Formula	Space group	System	expt.	Theory	Volume [Å³/atom]
In2Zn2SrBa	Cm	-	-	HSE	28.7
HgLiRbTe	F-43m	-	-	HSE	32.7
SnMo2N	R3m	-	-	GGA-PBEsol	14.5
Mg2Cd2SeS3	C2	-	-	HISS	24.6
Al3BP3As	Pmm2	-	-	r²SCAN	18.8
AlKO3	P4mm	-	-	HSE	14.0
Ta2Mo3Ni	R-3m	-	-	r²SCAN	15.8
SnSi3	R3m	biaxially strained by +1.6% in the (0001) plane	-	GFN1-xTB (tight binding)	24.7
V8SeS3	I4mm	-	-	HSE06+D3(BJ)	13.0
FeRhTa	P63/mmc	-	-	GGA-PBEsol	13.5
Al4AsTe3	I4/mmm	-	-	SevenNet-0 (machine-learned potential)	23.9
SnRbAs	P3m1	-	-	MS2	33.6
ScSrNaF6	P312	-	-	MS-PBEl	16.3
InGaAl2P2Sb2	P2	+2.4% biaxial strain in the (001) plane	-	PET-OMat-S (machine-learned potential)	27.2
Pt4Ge	Cmmm	-	-	BEEF-vdW	16.8
FeCuSb	P4/nmm	-	-	r²SCAN	15.9
HfMg4GeO8	F-43m	-	-	revTPSS	10.8
MgCu2Cl4	P-42m	-	-	PET-OMAD-S (machine-learned potential)	21.4
Mo3CrZrTa	R3m	-	-	MS-PBEl	16.7
InGa2AlN2As2	Pm	at 2 GPa	-	r²SCAN	17.0
AgBiO2	R-3m	-	-	MACE-MPA-0 (machine-learned potential)	18.9
ScYGe2O7	C2	biaxially strained by -2.4% in the (001) plane	-	HSE	12.8
NiRh2ScB	P4/mmm	biaxially strained by +3% in the (110) plane	-	TM	13.4
InZnNb4Hf4	Cmmm	-	-	DFT-LDA	18.4
W4HfS10	C2/m	-	-	r2SCAN+rVV10	19.2
Al2Mn3Fe	P4/mmm	-	-	GGA-PBEsol	11.7
In3Sc2Mg	P2/m	-	-	vdW-DF3-opt1	21.7
Fe2NdSi2	I4/mmm	-	-	SevenNet-l3i5 (machine-learned potential)	15.8
Al3Ni	Pmmm	-	-	HSE	13.9
RbScZnBr6	P312	-	-	SevenNet-l3i5+D3(BJ) (machine-learned potential)	33.1
GeSeTe	C2/m	-	-	rVV10	28.2
SrI2	P-62m	-	SrI2 (Pbca): volume 41.45 Å³/atom (diffraction)	AM05	37.4